Compound & Space group & System & Method & Result & observed \\
\hline
Ba2TiSnO6 & P4/mmm & - & GGA-PBEsol & unit cell dimension a 5.723 Å; cell length c 4.067 Å; density 6.697 g/cm³; mean NN distance 2.166 Å; average distance d_avg from Ba to the 12 nearest atoms 2.867 Å & - \\
In3GaN4 & R3m & - & GGA-PBEsol & unit cell dimension a 3.439 Å; cell length c 33.87 Å; density 6.751 g/cm³; mean NN distance 2.073 Å; minimum interatomic distance 1.927 Å & - \\
wurtzite aluminum arsenide & - & - & LDA & unit cell dimension a 3.982 Å; cell length c 6.547 Å & - \\
Sn3S4Se2 & P-3m1 & point defect As(Se), 1 in 8 & PBE+D3(BJ) & unit cell dimension a 3.708 Å; cell length c 17.89 Å; average distance from the dopant site to its 3 nearest neighbors 2.714 Å; per-atom volume change ΔV/V_0 -0.148 % & - \\
zinc-blende cadmium sulphide & - & - & GGA-PBE & unit cell dimension a 5.937 Å; density 4.585 g/cm³; mean NN distance 2.571 Å; average distance d_avg from S to the 4 nearest atoms 2.571 Å & a = 5.818 Å, density 4.82 g/cm³ (cubic) \\
W3MoSe8 & Pmm2 & Cl substituting for Se (site 3 of 4), 1 in 16 & PBE+D3(BJ) & unit cell dimension a 3.263 Å; b 12.75 Å; cell length c 5.652 Å; average distance from the dopant site to its 3 nearest neighbors 2.498 Å; per-atom volume change ΔV/V_0 -1.219 % & - \\
GeSiCSn & Pmn21 & - & GGA-PBEsol & unit cell dimension a 3.731 Å; b 7.408 Å; cell length c 5.275 Å & - \\
silicon dioxide & P1 & point defect N(O) (site 3 of 8), 1 in 16 & GGA-PBE & unit cell dimension a 4.961 Å; b 7.219 Å; cell length c 7.106 Å; average distance from the dopant site to its 2 nearest neighbors 1.703 Å; per-atom volume change ΔV/V_0 0.720 % & - \\
Al3BP4 & Cm & - & GGA-PBE & unit cell dimension a 13.86 Å; b 3.703 Å; cell length c 6.487 Å; density 2.421 g/cm³; mean NN distance 2.195 Å; conventional-cell β 117.3 deg & - \\
rutile chromium dioxide & P42/mnm & - & GGA-PBEsol & unit cell dimension a 4.400 Å; cell length c 2.895 Å; density 4.978 g/cm³; mean NN distance 1.887 Å; minimum interatomic distance 1.887 Å & a = 4.42 Å (rutile), density 4.89 g/cm³ (tetragonal, 298 K) \\
gallium orthophosphate & I-4 & point defect As(P), 1 in 5 & GGA-PBE & unit cell dimension a 5.034 Å; cell length c 7.522 Å; average distance from the dopant site to its 4 nearest neighbors 1.715 Å; per-atom volume change ΔV/V_0 1.738 % & - \\
hcp Au & P63/mmc & - & GGA-PBEsol & unit cell dimension a 2.865 Å; cell length c 4.810 Å; density 19.13 g/cm³; mean NN distance 2.865 Å; minimum interatomic distance 2.865 Å & a = 2.9, c = 4.88 Å (diffraction); Au (Fm-3m): density 19.32 g/cm³ (cast) \\
MgZnSe2 & P63mc & - & GGA-PBEsol & unit cell dimension a 4.081 Å; cell length c 13.43 Å; density 4.246 g/cm³; mean NN distance 2.472 Å; minimum interatomic distance 2.439 Å & - \\
sodium iron arsenide & P4/nmm & point defect Cd(Na), 1 in 8 & GGA-PBE & unit cell dimension a 3.961 Å; cell length c 6.889 Å; average distance from the dopant site to its 9 nearest neighbors 3.040 Å; per-atom volume change ΔV/V_0 -0.948 % & - \\
Ba2ZrSnO6 & Fm-3m & - & GGA-PBEsol & unit cell dimension a 8.301 Å & - \\
SiSb2O7 & P63/m & - & r²SCAN & unit cell dimension a 5.049 Å; cell length c 13.16 Å; density 4.385 g/cm³; mean NN distance 1.811 Å; average distance d_avg from Sb to the 4 nearest atoms 1.879 Å & - \\
RuVO4 & Cmmm & - & GGA-PBEsol & unit cell dimension a 6.520 Å; b 6.620 Å; cell length c 2.750 Å; density 6.045 g/cm³; mean NN distance 1.901 Å; minimum interatomic distance 1.888 Å & - \\
Cd2Zn2S3Se & P3m1 & - & GGA-PBEsol & unit cell dimension a 3.970 Å; cell length c 13.24 Å & - \\
pyrite-type palladium diselenide & - & - & GGA-PBE & unit cell dimension a 6.270 Å; density 7.125 g/cm³; mean NN distance 2.498 Å; minimum interatomic distance 2.434 Å & PdSe2 (distorted pyrite-type orthorhombic, Pbca): density 6.77 g/cm³ \\
CdZnSeS & R3m & - & GGA-PBEsol & unit cell dimension a 4.014 Å; cell length c 20.11 Å; density 5.127 g/cm³; mean NN distance 2.437 Å; average distance d_avg from S to the 4 nearest atoms 2.432 Å & - \\
HfZrO4 & Pban & La substituting for Zr, 1 in 4 & GGA-PBEsol & unit cell dimension a 5.150 Å; b 5.221 Å; cell length c 5.129 Å; average distance from the dopant site to its 8 nearest neighbors 2.416 Å; per-atom volume change ΔV/V_0 4.995 % & - \\
LuRuB4 & Pbam & - & GGA-PBE & unit cell dimension a 5.912 Å; b 11.43 Å; cell length c 3.504 Å; density 8.958 g/cm³; mean NN distance 1.966 Å; minimum interatomic distance 1.723 Å & - \\
rock-salt KCl & Fm-3m & - & GGA-PBE & unit cell dimension a 6.382 Å & a = 6.29 Å (298 K) \\
Sn3GeO8 & P2/m & - & GGA-PBEsol & unit cell dimension a 4.671 Å; b 3.135 Å; cell length c 9.376 Å & - \\
TaW3Si8 & Fmmm & point defect Al(Si) (next to 5 Si, 1 Ta and 4 W), 1 in 16 & GGA-PBE & unit cell dimension a 6.482 Å; b 6.496 Å; cell length c 15.99 Å; average distance from the dopant site to its 10 nearest neighbors 2.664 Å; per-atom volume change ΔV/V_0 0.733 % & - \\
lanthanum molybdenum sulfide & R-3 & point defect Br(S) (4-fold site), 1 in 16 & r²SCAN & unit cell dimension a 9.314 Å; cell length c 11.52 Å; average distance from the dopant site to its 4 nearest neighbors 2.696 Å; per-atom volume change ΔV/V_0 1.887 % & - \\
AlNbO4 & Pnc2 & - & GGA-PBEsol & unit cell dimension a 4.822 Å; b 4.601 Å; cell length c 5.445 Å & - \\
GaVC2 & P3m1 & point defect Ge(Ga) (4-fold site), 1 in 8 & GGA-PBEsol & unit cell dimension a 3.364 Å; cell length c 9.402 Å; average distance from the dopant site to its 4 nearest neighbors 1.989 Å; per-atom volume change ΔV/V_0 -0.039 % & - \\
Ti3MoAl8 & Imm2 & - & GGA-PBEsol & unit cell dimension a 3.909 Å; b 3.916 Å; cell length c 24.09 Å & - \\
HfTiC2 & P4/mmm & B substituting for C (next to 2 Hf and 4 Ti), 1 in 16 & GGA-PBEsol & unit cell dimension a 3.169 Å; cell length c 4.472 Å; average distance from the dopant site to its 6 nearest neighbors 2.283 Å; per-atom volume change ΔV/V_0 0.639 % & - \\
rhodium trifluoride & R-3c & - & GGA-PBE & unit cell dimension a 4.998 Å; cell length c 13.77 Å & a = 4.89, c = 13.65 Å (D0_12) \\
tantalum diselenide & - & nanosheet & GGA-PBE & unit cell dimension a 3.470 Å; geometric thickness (center to center of the outermost atoms) 3.360 Å & - \\